First-principles data

Formula	Space group	experimental value	Theory	Total (electronic + ionic) dielectric constant
NaBeF<sub>3</sub>	P2<sub>1</sub>2<sub>1</sub>2<sub>1</sub>	-	r2SCAN+rVV10	6.2
MgTa<sub>2</sub>O<sub>6</sub>	P4<sub>2</sub>/mnm	static permittivity = 30.5 (powder, microwave dielectric measurement)	r2SCAN	31.3
CsScO2	I-42d	-	PBEsol	12.3
Cd<sub>2</sub>Ru(CN)<sub>6</sub>	P-31m	-	r2SCAN+rVV10	6.7
Pb<sub>2</sub>GeS<sub>4</sub>	P2<sub>1</sub>	-	r2SCAN+rVV10	33.2
KAuMoO<sub>4</sub>	C2/c	-	r2SCAN+rVV10	5.4
monoclinic LaTaO<sub>4</sub>	-	static permittivity = 21.2 (monoclinic P21/c, ceramic, 300 K, infrared reflectivity fit)	r2SCAN	63.7
Ba<sub>3</sub>Ga<sub>3</sub>TaSi<sub>2</sub>O<sub>14</sub>	P321	-	r2SCAN	11.9
PbClF	P31m	-	r2SCAN+rVV10	41.1
RbAuP	Cmce	-	r2SCAN	9.9
BiMgO<sub>2</sub>Br	Cmcm	-	HSE06	36.0
CaCO<sub>3</sub>	P2<sub>1</sub>	CaCO3 (phase not stated): static permittivity = 8.31 (298 K, component eps33, at 94 GHz)	r2SCAN	9.6
LiSc(SO<sub>4</sub>)<sub>2</sub>	R3	-	r2SCAN+rVV10	7.6
Li4Ga3Si3O12Cl	P-43n	-	r2SCAN+rVV10	5.3
AgInS2	R-3m	-	r2SCAN	24.8
GaS	C2/m	GaS (P63/mmc): static permittivity = 8.63 (average over crystal directions)	r2SCAN+D4	9.6
CdClF	P4/nmm	-	r2SCAN	18.7
Tl2SrO2	R-3m	-	r2SCAN	19.8
NaBeH<sub>3</sub>	R-3c	-	HSE06	8.1
monoclinic CuF<sub>2</sub>	-	-	PBEsol+U	6.3
KAlMo<sub>2</sub>O<sub>8</sub>	P-3m1	-	r2SCAN	6.6
KLaBi<sub>2</sub>O<sub>6</sub>	R3	-	r2SCAN	26.3
hexagonal La<sub>2</sub>O<sub>3</sub>	-	static permittivity = 30 (approximate)	r2SCAN	26.1
Ra<sub>4</sub>PtSe<sub>3</sub>	P4/mmm	-	r2SCAN+rVV10	14.2